DFT results

Q: What does r2SCAN+rVV10 give for CaIr2Ge2 (I4/mmm, No. 139)?
A: The formation energy per atom is -0.72 eV atom⁻¹.

Task: estimate the r2SCAN+rVV10 result for Sr2CuO2Br (R-3m, No. 166).
Answer: formation energy per atom -2.30 eV atom⁻¹

Q: What does r2SCANh give for α-GaN?
A: The formation energy per atom is -0.68 eV atom⁻¹.
In the lab, GaN (P63mc) shows a formation enthalpy of -160 kJ/mol (298 K, thermochemical tables).

Q: What does r2SCAN+rVV10 give for Y3Os8B6 (Fmmm, No. 69)?
A: The formation energy per atom is -0.40 eV atom⁻¹.

Task: estimate the r2SCAN meta-GGA result for CeMg2Ga2 (P4/mmm).
Answer: formation energy per atom -0.44 eV atom⁻¹

Task: estimate the r2SCAN meta-GGA result for Lu2Ir2Al (Immm, No. 71).
Answer: formation energy per atom -1.05 eV atom⁻¹

Task: estimate the r2SCAN+rVV10 result for SrRhSn2 (Cmcm, No. 63).
Answer: formation energy per atom -0.71 eV atom⁻¹